Calculated properties

crystal & space group & case & method & remark & static dielectric constant & observed \\
\hline
ordered Mg0.5Hg0.5S & P-4m2, No. 115 & - & DFT (PBEsol) & doubtful & 12.5 & - \\
SrIn2O4 & Pnma & +2.4% uniaxial strain along [001] & DFT (PBEsol) & - & 14.7 & unstrained SrIn2O4 (Pnma): static permittivity 12.3 (polycrystal, 96.5% dense, microwave dielectric measurement) \\
rutile germanium dioxide & P42/mnm, No. 136 & -1% uniaxial strain along [110] & r2SCAN+D3(BJ) & - & 12.3 & unstrained GeO2 (P42/mnm): static permittivity 14.5 (single crystal, in the basal plane, infrared reflectance) \\
AgGaGeSe4 & I-4, No. 82 & - & r2SCAN meta-GGA & - & 10.2 & - \\
ordered Mg0.4Cd0.6O & Imm2, No. 44 & - & r2SCAN meta-GGA & doubtful & 8.4 & - \\
B7NAs6 & R3, No. 146 & - & DFT (PBEsol) & - & 10.4 & - \\
Ruddlesden–Popper Sr3Ti2O7 & I4/mmm & -0.8% biaxial strain in the (001) plane & r2SCAN meta-GGA & - & 75.5 & unstrained Sr3Ti2O7 (Ruddlesden-Popper n=2, I4/mmm): static permittivity 57.9 (ceramic, 300 K, dielectric measurement) \\
Mg2Zn2SSe3 & P3m1 & +1% uniaxial strain along [11-20] & r2SCAN meta-GGA & - & 8.2 & - \\